formula & symmetry & system & theory & atomic volume [Å^3/atom] & measured \\
\hline
WMoSSe3 & P21/m & at 1 GPa & vdW-DF2 & 22 & - \\
V4SiSe8 & F-43m, cubic & - & MS-B86bl & 21 & - \\
In3Al2BAs6 & P3m1, trigonal & - & GFN1-xTB (tight binding) & 23 & - \\
ordered Sn0.5Si2.5C & Pmm2, orthorhombic & - & PBEsol & 14 & - \\
KLaO2 & P6_3/mmc, hexagonal & - & r2SCAN & 19 & KLaO2 (R-3m): volume 18.49 Å³/atom (diffraction) \\
CuCd2ScTe4 & Aem2, orthorhombic & - & PET-OMAD-S (machine-learned potential) & 32 & - \\
Sn3SeTe2 & P-3m1, trigonal & - & WC & 29 & - \\
La3In4Ge2 & C2/m, monoclinic & (001) plane strained biaxially by -1.5% & PBEsol & 26 & - \\